First-principles data

Calculations on W2MoO9 (tungsten molybdenum oxide) in P-3m1, #164 with AM05 yield a computed min. direct gap of 0.396 eV.

With GW (G0W0@PBE), we obtain for Al5BN6 in P3m1, #156 (pressure: 10 GPa) a computed min. direct gap of 6.179 eV.

With GW (G0W0@PBE), we obtain for NaLi2H3 (sodium lithium hydride) in P-3m1, #164 a computed min. direct gap of 5.890 eV.

With PBE0@PBE, we obtain for Mg3Zn3S4Se2 in Cm, #8 (using the Mg3Cd3S4Se2 cell parameters) a computed min. direct gap of 2.968 eV.

Calculations on CuAu-ordered InGaP2 in P-4m2 with HSE06@PBE yield a computed min. direct gap of 1.752 eV. When InGaP2 (alloy, F-43m) is measured, the band gap is 1.9 eV (295 K).

Calculations on Sc4Al3N7 (scandium aluminum nitride) in R-3m, #166 (under biaxial strain of -4.5% in the (0001) plane, other dimensions fixed) with r2SCAN yield a computed min. direct gap of 1.693 eV.

Calculations on BeZnS2 in P3m1 (+3% biaxial strain in the (0001) plane) with PBE+D3(BJ) yield a computed min. direct gap of 3.034 eV.

With GFN1-xTB (tight binding), we obtain for GeSi5N8 in Pm, #6 (ε_biax = -2.4% in the (010) plane) a computed min. direct gap of 4.654 eV.

Calculations on Al3As2Sb in P3m1, #156 (under biaxial strain of +1% in the (0001) plane, other dimensions fixed) with LDA yield a computed min. direct gap of 0.366 eV.

With LDA, we obtain for Mg2Cd3HgTe6 (magnesium cadmium mercury telluride) in Cm, #8 (ε_biax = +1% in the (100) plane) a computed min. direct gap of 0.655 eV.

Calculations on Sr2ZrHfO6 (strontium zirconium hafnium oxide) in P4/mmm, #123 with PBEsol yield a computed min. direct gap of 3.635 eV.

With GW (G0W0@PBE), we obtain for fluorite-type SrCl2 in Fm-3m (-1% biaxial strain in the (001) plane) a computed min. direct gap of 7.892 eV. Experimentally, unstrained SrCl2 (Fm-3m) has a band gap of 7.5 eV.

With GLLB-SC, we obtain for NaAgCl2 in P-3m1 (-2.25% biaxial strain in the (0001) plane) a computed min. direct gap of 3.514 eV.

Calculations on delta-H3AlO3 (ε_biax = -2% in the (001) plane) with SCAN yield a computed min. direct gap of 6.652 eV.

Calculations on LaYAl2O6 (lanthanum yttrium aluminum oxide) in I-42m, #121 (ε_biax = +2.4% in the (001) plane) with HSE06@PBE yield a computed min. direct gap of 5.653 eV.

With PBE0@PBE, we obtain for In3AlB2N6 in Cm, #8 a computed min. direct gap of 2.403 eV.

Calculations on HfSi2O6 in C222 with HSE06@PBE yield a computed min. direct gap of 6.904 eV.

Calculations on GaB2N3 in P3m1 with MS2 yield a computed min. direct gap of 2.400 eV.

Calculations on 1T-SnSSe (ε_biax = -0.75% in the (0001) plane) with GW (G0W0@LDA) yield a computed min. direct gap of 1.700 eV.

Calculations on Ga3AlAs3Sb in Amm2, #38 with HSE06@PBE yield a computed min. direct gap of 0.954 eV.

With LDA, we obtain for Ge3Si3N8 in Pm (-2.25% uniaxial strain along [010], other dimensions held) a computed min. direct gap of 3.622 eV.

With PBE0, we obtain for CsNbF6 (cesium niobium fluoride) in R-3, #148 a computed min. direct gap of 8.271 eV.

Calculations on Sb4S2TeSeI4 in Pm (+3.6% shear strain between [010] and [100]) with HSE06@PBE yield a computed min. direct gap of 1.663 eV.

With HSE06, we obtain for 1T-ZrSe2 in P-3m1, #164 a computed min. direct gap of 1.794 eV. As measured, ZrSe2 (P-3m1) has a smallest direct gap of 1.61 eV.